TaRuGe (space group P4/nmm) / PET-MAD-S 1.6 (machine-learned potential) (remark: without LO-TO splitting) / highest Γ-point phonon frequency: 268 cm-1
zinc-blende GaN / PBEsol / calculated Eg: 1.73 eV; vs experimental value: band gap = 3.28 eV (zincblende, 0 K)
TiWPtCu (space group P4mm) / PET-OMAD-S (machine-learned potential) (remark: doubtful: the cell is unstable against strain in DFT) / c44: 105.2 GPa / Hill-averaged Poisson ratio: 0.375
ZnAl2O4 spinel (space group Fd-3m) / PBEsol / D_calc: 4.587 g cm⁻³ / ⟨dNN⟩: 1.922 Å / cell length a: 8.098 Å / average bond length from Zn to its 4 closest atoms: 1.950 Å; vs experimental value: density = 4.58 g/cm³ (spinel), a = 8.08 Å (spinel)
rock-salt PbTe (space group Fm-3m) / PBE / mean atomic volume: 35.2 Å3/atom; vs experimental value: volume = 29.18 Å³/atom (diffraction)
α-Ti, -1.6% biaxial strain in the (0001) plane / PBEsol / mean atomic volume: 16.4 Å3/atom; vs experimental value: unstrained Ti (P63/mmc): volume = 17.66 Å³/atom (diffraction)
beta-cristobalite SiO2 (space group I-42d), +1.5% biaxial strain in the (001) plane / BKS (force field) (remark: doubtful) / mean atomic volume: 17.1 Å3/atom; vs experimental value: unstrained SiO2 (P3121): volume = 12.58 Å³/atom (diffraction)
Ga4PAs3 (space group P-43m) / r²SCAN / calculated Eg: 1.26 eV; vs experimental value: Ga4PAs3 (alloy, F-43m): band gap = 1.72 eV (film, photoluminescence)
CrW (space group Pm-3m) / PET-OMAD-S (machine-learned potential) / transverse sound velocity vt of the polycrystalline aggregate: 2.760 km s⁻¹ / ΘD (elastic): 387.0 K
zinc-blende BeTe / PBE / electron effective mass m*: 0.35 mₑ
ordered Ge0.5Si0.5C (space group P-6m2), -2% uniaxial strain along [1-100] / r2SCAN+D3(BJ) / directionally averaged hole effective mass (harmonic mean): 0.541 mₑ / strain energy: 8.839 meV/atom / axial stress under uniaxial loading (tensile positive): -9.002 GPa
AlBAs2 (space group R3m), -0.75% biaxial strain in the (0001) plane / PBEsol / Hill shear modulus: 61.05 GPa / E_VRH: 150.8 GPa / c11: 174.9 GPa / c12: 46.11 GPa / c13: 45.96 GPa